Computed values

[HISS] tetragonal Cd₅OS₄ (space group No. 119), (100) surface plane, 8.1 Å thin film (remark: doubtful: the cells may differ in a second way, such as a distortion that only some of them made, so their differences needn't come from the stated change): computed band gap = 2.63 eV
[HSE06] rhombohedral Mg₃N₂ (space group No. 167), (112̄0) surface plane, 10.8 Å thin film: computed band gap = 1.37 eV [experimental value: bulk Mg3N2 (Ia-3): band gap = 2.8 eV]
[LDA (VWN)] rhombohedral Pt₃NiO₈ (space group No. 166): computed band gap = 0.53 eV
[r²SCAN+rVV10] orthorhombic VCoNi₂Si₅ (space group No. 44), (100) surface plane, 3.8 Å thin film (remark: doubtful: the gap is so narrow that the bands may be crossed or inverted): computed band gap = 0.04 eV
[HSE06] Sc2In2Ga3N7 (space group Cm): computed band gap = 2.81 eV
[r²SCAN] Ga4AlAsP4 (space group Imm2): computed band gap = 1.75 eV
[WC] tetragonal ZrTiNbN₃ (space group No. 107), (110) surface plane, 4.4 Å thin film: computed band gap = 0.00 eV
[HISS] trigonal NiCu₅ (space group No. 164): computed band gap = 0.00 eV
[HSE06] tetragonal Ti₂Nb (space group No. 139), (001) surface plane, 17.5 Å thin film: computed band gap = 0.00 eV [experimental value: bulk Ti2Nb (phase not stated): band gap = 0 eV (a metal, no gap)]
[r²SCAN] rhombohedral La₂CoAlO₆ (space group No. 148): computed band gap = 1.77 eV
[HSE06] tetragonal YZn₂Ga₂ (space group No. 129), (100) surface plane, 8.1 Å thin film: computed band gap = 0.00 eV
[HSE03] monoclinic CaLaCuTe₃ (space group No. 11), (010) surface plane, 8.6 Å thin film: computed band gap = 1.87 eV